{"formula": "TiYO3", "sg": "P3m1", "case": "at 5 GPa", "xc": "DFT (PBE)", "lattice constant a [Å]": 3.468, "lattice constant c [Å]": 5.599, "density [g/cm³]": 5.261, "mean distance to the nearest neighbour [Å]": 2.117, "shortest distance from O to its first shell of neighbours [Å]": 2.012, "longest distance from O to its first shell of neighbours [Å]": 2.908}
{"formula": "antifluorite Mg2Sn", "sg": "Fm-3m, no. 225", "xc": "DFT (PBE)", "lowest optical phonon at the zone centre (negative if imaginary) [cm⁻¹]": 183.6}
{"formula": "Fe2Pt3", "sg": "R-3m", "xc": "optB88-vdW", "net moment [μB per atom]": 1.16}
{"formula": "cubic perovskite CaTiO3", "case": "pressure: 3 GPa", "xc": "PET-OMAD-S (machine-learned potential)", "lowest optical phonon at the zone centre (negative if imaginary) [cm⁻¹]": -122.1}
{"formula": "double perovskite Ba2ScTaO6", "sg": "Fm-3m, no. 225", "xc": "HSEsol", "calculated smallest direct gap [eV]": 4.567, "experiment": "band gap 4.66 eV (powder, diffuse reflectance)"}
{"formula": "Sr-Ga-Al compound SrGa2Al2", "sg": "Imm2, no. 44", "xc": "LDA (VWN)", "density of states within about 0.2 eV of the Fermi level [states/eV per atom]": 0.241}
{"formula": "PbGeBiAs", "sg": "R3m, no. 160", "xc": "rev-vdW-DF2", "density of states within about 0.2 eV of the Fermi level [states/eV per atom]": 0.356, "mean Fermi velocity [10⁵ m/s]": 9.769}
{"formula": "LiLaO2 (lithium lanthanum oxide)", "sg": "P4/mmm, no. 123", "xc": "DFT (PBE)", "remark": "doubtful: it includes the strain energy of another functional's geometry", "energy of formation [eV per atom]": -2.66}
{"formula": "Ba2ZrTiO6 (barium zirconium titanium oxide)", "sg": "Pmm2, no. 25", "xc": "DFT (PBEsol)", "remark": "doubtful: it includes the strain energy of another functional's geometry", "energy of formation [eV per atom]": -3.27}
{"formula": "ThNi2H2 (thorium nickel hydride)", "sg": "P6/mmm, no. 191", "xc": "DFT (r2SCAN)", "volume [Å³ per atom]": 11.3, "experiment": "volume 10.25 Å³/atom (diffraction)"}
{"formula": "SnPbSe2 (tin lead selenide)", "sg": "P4/mmm, no. 123", "xc": "DFT (PBE)", "volume [Å³ per atom]": 28.8}
{"formula": "alpha-MoSi2", "xc": "optB88-vdW", "volume [Å³ per atom]": 13.9, "experiment": "volume 13.42 Å³/atom (diffraction)"}
{"formula": "Sr3Fe2O5Br2", "sg": "I4/mmm, no. 139", "case": "biaxially strained by +1.5% in the (001) plane", "xc": "PBE+D3(BJ)", "remark": "not the ground state", "density of states within about 0.4 eV of the Fermi level [states/eV per atom]": 0.330, "spin polarisation near the Fermi level [%]": -23.11, "largest spin moment on one atom [μB]": 3.061, "energy relative to the unstrained cell [meV/atom]": 3.691, "mean in-plane stress, positive in tension [GPa]": 2.349, "experiment": "unstrained Sr3Fe2O5Br2 (I4/mmm): ordered moment 4.08 μB (for Fe, 4 K, neutron powder diffraction)"}
{"formula": "AgMoP2Se6", "sg": "C2, no. 5", "xc": "rev-vdW-DF2", "density [g/cm³]": 5.171, "mean distance to the nearest neighbour [Å]": 2.337, "lattice constant a [Å]": 6.396, "lattice constant b [Å]": 11.11, "lattice constant c [Å]": 6.988, "β of the conventional cell [°]": 106.9}
{"formula": "Co6TiSiGe5", "sg": "P6mm", "case": "-1.5% uniaxial strain along [0001]", "xc": "DFT (LDA)", "net moment [μB per atom]": 0.00}
{"formula": "YScAl4N6 (yttrium scandium aluminum nitride)", "sg": "Cm, no. 8", "xc": "SCAN", "hole mass (harmonic mean over directions) [m_e]": 0.501}
{"formula": "WAl", "sg": "C2/m", "case": "on the lattice of TiAl", "xc": "DFT (PBE)", "density of states within about 0.2 eV of the Fermi level [states/eV per atom]": 0.685}
{"formula": "SrAl2ZrO6 (strontium aluminum zirconium oxide)", "sg": "P-3m1, no. 164", "xc": "MACE-MPA-0 (machine-learned potential)", "elastic constant C44 [GPa]": 94.83}
{"formula": "TiTe2 (titanium telluride)", "case": "two-dimensional (2D) nanosheet", "xc": "DFT (LDA)", "work function [eV]": 5.01}
{"formula": "GeSi5N8", "sg": "I-4", "case": "+1.6% biaxial strain in the (001) plane", "xc": "DFT (PBEsol)", "strain normal to the (001) plane [%]": -1.759}
{"formula": "ordered Sn0.5Ge0.5", "sg": "P6_3mc, no. 186", "xc": "rev-vdW-DF2", "remark": "doubtful: it includes the strain energy of another functional's geometry", "energy of formation [eV per atom]": 0.05}
{"formula": "TaNbMo2Ni12", "sg": "Pmm2", "case": "-2.25% biaxial strain in the (001) plane, other dimensions held", "xc": "DFT (LDA)", "mean distance to the nearest neighbour [Å]": 2.406, "shortest distance from Ta to its first shell of neighbours [Å]": 2.426, "longest distance from Ta to its first shell of neighbours [Å]": 2.547}
{"formula": "hcp Ru", "sg": "P63/mmc", "xc": "RPBE", "density of states within about 0.2 eV of the Fermi level [states/eV per atom]": 0.869, "mean Fermi velocity [10⁵ m/s]": 6.159}
{"formula": "In3GaAl2N6 (indium gallium aluminum nitride)", "sg": "P3m1, no. 156", "case": "+1.5% (10-10) biaxial strain, out-of-plane dimension fixed", "xc": "DFT (LDA)", "calculated band gap [eV]": 0.18}
{"formula": "PdPt3Te4 (palladium platinum telluride)", "sg": "Cm, no. 8", "case": "biaxially strained by +1% in the (010) plane", "xc": "PBE+D3(BJ)", "longest distance from Pd to its first shell of neighbours [Å]": 2.722, "strain normal to the (010) plane [%]": -0.963}
{"formula": "Ta2O5 (tantalum oxide)", "sg": "Pmmn, no. 59", "case": "pressure: 6 GPa", "xc": "DFT (PBE)", "remark": "without LO-TO splitting", "top optical phonon [cm⁻¹]": 1018}
{"formula": "Ta-Mo-Hg compound Ta2MoHg", "sg": "Fm-3m, no. 225", "xc": "DFT (PBEsol)", "lattice constant a [Å]": 6.540, "density [g/cm³]": 15.63, "mean distance to the nearest neighbour [Å]": 2.832, "shortest distance from Ta to its first shell of neighbours [Å]": 2.832, "longest distance from Ta to its first shell of neighbours [Å]": 2.832}
{"formula": "LiPSe2", "sg": "Cm, no. 8", "xc": "MACE-MPA-0+D3(BJ) (machine-learned potential)", "volume [Å³ per atom]": 19.2}
{"formula": "Ba2PrSbO6", "sg": "Fm-3m, no. 225", "case": "biaxially strained by +2.4% in the (110) plane", "xc": "DFT (PBEsol)", "volume [Å³ per atom]": 16.1}
{"formula": "Ag-Pd-Sn compound Ag5PdSn2", "sg": "Pm, no. 6", "xc": "PET-OMat-S (machine-learned potential)", "energy of formation [eV per atom]": -0.11}
{"formula": "Hg6SeS2Te3", "sg": "P31m, no. 157", "xc": "Stillinger-Weber (force field)", "remark": "without LO-TO splitting", "top optical phonon [cm⁻¹]": 325}
{"formula": "fluorite-type NiSi2", "case": "biaxially strained by +1.5% in the (111) plane", "xc": "GFN1-xTB (tight binding)", "energy relative to the unstrained cell [meV/atom]": 2.497, "mean in-plane stress, positive in tension [GPa]": 1.622}